Simulation summary

hcp Co (space group P63/mmc), +2% uniaxial strain along [0001] by DFT-PBE → magnetization M 1.61 μ_B/atom [observed: unstrained Co (P63/mmc): saturation moment per atom 1.72 μB (single crystal, Magnetization curves down to 2.4 K)]
wurtzite MgTe (space group P6$_3$mc, no. 186), under 3 GPa by DFT-PBE → average volume per atom 32.0 Å³ per atom [observed: MgTe (P63mc) at ambient pressure: volume 32.42 Å³/atom (diffraction)]
LiMn2S4 (space group Fd-3m), -1.5% uniaxial strain along [110] by DFT-PBE (remark: doubtful) → mean density of states in a window of roughly ±0.4 eV centred on E$_F$ 0.483 states/eV per atom, spin polarization P close to the Fermi level -67.95 %
HfGe (space group F-43m, no. 216) by DFT-PBE (remark: doubtful) → crystal density 7.314 g/cm3
Re$_3$Co$_3$Pt$_2$ (space group P-6m2, no. 187), shear strain of +0.75% between the [11-20] and [0001] directions by DFT-PBEsol → magnetization M 0.32 μ_B/atom
ScIn2GaO6 (space group R3), +1.2% biaxial strain in the (0001) plane by DFT-PBE → average volume per atom 12.2 Å³ per atom
ZrPtS$_4$ (space group P-3m1, no. 164) by GLLB-SC → directionally averaged hole effective mass (harmonic mean) 0.901 m_e
ordered Zr$_{0.5}$Ti$_{0.5}$H (space group Pmmm, no. 47) by DFT-PBEsol → lowest zone-center optical phonon frequency (negative if imaginary) 165.4 cm⁻¹